Compound & Symmetry & System & Method & Remark & Result & measured \\
\hline
cubic Sc3CPb & Pm-3m, cubic & - & AM05 & - & electronic density of states near the Fermi level (within about 0.2 eV) 0.501 states/eV per atom & - \\
cubic BaSrAgBi & F-43m, cubic & at 2 GPa & PBEsol & - & volume 31.5 Å³/atom & - \\
rock salt ZnS & - & - & r2SCAN & - & volume 16.2 Å³/atom & ZnS (4-layer polytype, P63mc): volume = 19.81 Å³/atom (diffraction) \\
tetragonal LuScAs2O8 & I-4m2, tetragonal & - & Hartree-Fock & - & calculated lowest direct band-gap energy E_dir 15.46 eV & - \\
monoclinic Li3Ag2AuF6 & C2/m, monoclinic & - & HSE06 & - & volume 12.4 Å³/atom & - \\
trigonal LiCu3SSe & P3m1, trigonal & - & r²SCAN+SOC & - & harmonic average of the effective mass of holes over crystal directions 0.633 mₑ & - \\
tetragonal ordered Ge0.375Si0.625 & I-42m, tetragonal & - & HSE06 & without LO-TO splitting & highest optical phonon frequency at Γ 488 cm-1 & - \\
tetragonal CsMg4As3 & P4/mmm, tetragonal & - & LDA & - & E_form -0.73 eV per atom & - \\
tetragonal ZrMoRu & I4mm, tetragonal & - & PET-OMat-S (machine-learned potential) & - & C44 75.66 GPa; Poisson's ratio (Voigt–Reuss–Hill average) 0.370; speed of sound (longitudinal, polycrystalline) 5.154 km/s; polycrystalline shear wave velocity 2.341 km/s; θD from elastic constants 304.9 K & - \\
monoclinic Ca2HfVN4 & P2/m, monoclinic & on the lattice of Ca2HfTaN4 & LDA & - & spin polarisation in the vicinity of the Fermi level 33.06 %; largest on-site spin moment 0.329 μB & - \\
NaGeAs & P63mc & - & PBEsol & - & bulk elastic modulus 37 GPa & - \\
orthorhombic SnTe & Pnma, orthorhombic & at 1 GPa & r²SCAN+rVV10 & - & distance from tin to the furthest atom in its first coordination sphere 2.981 angstrom; relative volume change -3.667 % & - \\